Calculated properties

Crystal & Symmetry & Case & lab value & Functional & Remark & Result \\
\hline
Ga2AlAs2Sb & P3m1 & - & - & PET-MAD-S 1.6 (machine-learned potential) & - & minimum optical phonon frequency ω$_{min}$ at the Γ point (imaginary modes negative) 51.94 cm^-1 \\
ScSbSeTe$_{2}$ & R3m & atomically thin sheet, layer number N = 1 & - & PBE+D3(BJ) & doubtful & VBM depth below vacuum 4.24 eV \\
SnCrTe$_{3}$ & - & atomically thin sheet & - & PW91 & - & VBM depth below vacuum 4.85 eV \\
GaAl$_{4}$Sb$_{5}$ & Imm2 & neutral $\mathrm{Ga_{Al}}$ (site 1 of 2), 30-atom supercell & Al0.8Ga0.2Sb (alloy, F-43m): band gap 1.49 eV (300 K, cast ingot, p-type 8.6e17 to 2.8e18 cm-3, optical) & r²SCAN & - & theoretical largest energy gap near the Fermi level 1.276 eV; theoretical ε(lowest unoccupied) − ε(highest occupied) 1.276 eV \\
CdZn3S4 & P3m1 & - & Cd0.25Zn0.75S (alloy, P63mc): band gap 3.2 eV (film, optical absorption) & HSE06@PBE & - & theoretical VBM–CBM gap 2.51 eV \\
Cd$_{2}$SeTe(11$\bar{2}$0) surface & R3m & film thickness 8.9 Å & - & GGA-PBE & - & EA 4.04 eV \\
Zn$_{2}$NCl & R3m & atomically thin sheet, 3 layers thick & bulk Zn2NCl (Pna21): band gap 3.21 eV & PBEsol+D3(BJ) & - & theoretical VBM–CBM gap 0.00 eV \\
RbFe2As2 & I4/mmm & (101) surface, 7.2 Å film & - & MACE-MPA-0 (machine-learned potential) & - & specific surface energy 0.70 J/m2 \\